DFT results

orthorhombic yttrium indate; HSE06; V/N: 12.9 Å³ per atom [measured: YInO3 (P63cm): volume 13.86 Å³/atom (diffraction)]
Sr2YAgSe4 (P2/m), at 8 GPa; PBEsol; V/N: 23.4 Å³ per atom
ScClI2 (C2/m); LDA; V/N: 32.8 Å³ per atom
As2SSe2 (R-3m), +1.5% biaxial strain in the (0001) plane; rVV10; V/N: 23.6 Å³ per atom
hexagonal Ti2InO (P6_3/mmc); SG4; V/N: 14.1 Å³ per atom
tetragonal ordered Mg0.25Cd0.5Hg0.25Te (P-42m), at 1 GPa; SG4; V/N: 33.2 Å³ per atom
epsilon-Ti2N (P42/mnm), -3% biaxial strain in the (110) plane; PBEsol; V/N: 11.5 Å³ per atom [measured: unstrained Ti2N (P42/mnm): volume 12.37 Å³/atom (diffraction)]
orthorhombic YAlB (Cmcm); r²SCAN; V/N: 17.7 Å³ per atom
monoclinic Al2Ga2SnSb2Te (C2); HSE06; V/N: 29.7 Å³ per atom
Sr2Ru4Ge2AsP (Amm2); HSE06; V/N: 18.6 Å³ per atom
cubic AgCuAl6 (Fm-3m); HSE03; V/N: 16.0 Å³ per atom
monoclinic YInGaAlP4 (Pm); PBEsol; V/N: 23.8 Å³ per atom
rhombohedral P2Te2S (R-3m); vdW-DF-C09; V/N: 22.8 Å³ per atom
trigonal Ge3C (P-3m1); LDA; V/N: 16.9 Å³ per atom
tetragonal ZnMnSn (P4/nmm); AM05 (remark: not the ground state); V/N: 16.4 Å³ per atom
tetragonal ordered Ba0.75Ca0.25Te (P4/mmm); PBEsol; V/N: 39.5 Å³ per atom
trigonal W3TaSi2C6 (P3m1); MS-B86bl; V/N: 12.2 Å³ per atom
β-molybdic anhydride (P2_1/c); BEEF-vdW; V/N: 14.2 Å³ per atom [measured: MoO3 (Pnma): volume 12.69 Å³/atom (diffraction)]
tetragonal MgZn2S2Se (I-4m2); PBEsol; V/N: 21.3 Å³ per atom
hexagonal Ba2AgCuAs2 (P-6m2); r²SCAN; V/N: 26.6 Å³ per atom
Zn3CdSTe3 (Cm); PBEsol+D3; V/N: 26.7 Å³ per atom
Se (C2221); rev-vdW-DF2 (remark: doubtful: it relaxed to a cell whose proportions differ from the given one's by over 8%); V/N: 28.7 Å³ per atom [measured: Se (P21/c): volume 30.28 Å³/atom (diffraction)]
cubic CuSi2 (Fm-3m); HSE06; V/N: 14.9 Å³ per atom
monoclinic ordered MgSbS2Br0.5Cl0.5 (Cm); PBEsol; V/N: 22.3 Å³ per atom
IrPtSn4 (P4/mmm), +0.8% biaxial strain in the (001) plane; r²SCAN+SOC; V/N: 22.1 Å³ per atom
tetragonal HfTiSi (P4/nmm), +1.6% [110] uniaxial strain; PBEsol; V/N: 16.9 Å³ per atom
monoclinic ordered Hg0.25Zn0.75Se0.5Te0.5 (Pm); PBEsol; V/N: 26.6 Å³ per atom
rhombohedral SrPd (R-3m); PBEsol; V/N: 32.8 Å³ per atom
In2AlN2As (P3m1); r²SCAN; V/N: 17.5 Å³ per atom
HfO2 (P42/nmc), -2.4% biaxial strain in the (100) plane; HSE06; V/N: 10.5 Å³ per atom [measured: unstrained HfO2 (P21/c): volume 11.53 Å³/atom (diffraction)]
triclinic ordered Cs0.25K0.75HO (P1); PBEsol (remark: doubtful: it relaxed to a cell whose proportions differ from the given one's by over 8%); V/N: 14.5 Å³ per atom
orthorhombic BaZnOSe (Cmcm); r²SCAN; V/N: 20.9 Å³ per atom